Computed values

Formula; Symmetry; Case; lab value; Theory; Remark; Top optical phonon [cm-1]
tetragonal lanthanum monoantimonide; P4/mmm; -; -; r2SCAN; without LO-TO splitting; 79
hexagonal Al2CoSn; P63/mmc; -; -; SevenNet-l3i5 (machine-learned potential); without LO-TO splitting; 334
tetragonal Nb5Ni; P4/mmm; -; -; PET-OMat-S (machine-learned potential); without LO-TO splitting; 222
monoclinic Mg6Te5Se; C2/m; -; -; MACE-MPA-0 (machine-learned potential); without LO-TO splitting; 253
tetragonal Ag2NiSn; P4/nmm; -; -; HSE06; "doubtful: it relaxed to a cell whose proportions differ from the given one's by over 8%; without LO-TO splitting"; 197
C6Cl4O2; P21/c; -; highest zone-centre phonon 1690 cm⁻¹ (powder, FTIR absorption); r²SCAN+D3(BJ); without LO-TO splitting; 1714
rhombohedral PbCd6S7; R3m; -; -; PET-OMat-S (machine-learned potential); without LO-TO splitting; 286
orthorhombic RuAs4; C2221; -; -; LDA; without LO-TO splitting; 305
cubic AgW3; Fm-3m; lattice fixed to that of FeW3; -; PET-OMat-S (machine-learned potential); without LO-TO splitting; 220
tetragonal HfTa3Cr4; P4/mmm; -; -; PET-OMat-S (machine-learned potential); without LO-TO splitting; 249
rhombohedral ordered Sc0.5In0.5N; R-3m; -; -; r2SCAN; without LO-TO splitting; 598
tetragonal BeAg2GeS4; I-4; -; -; PET-OMat-S (machine-learned potential); without LO-TO splitting; 497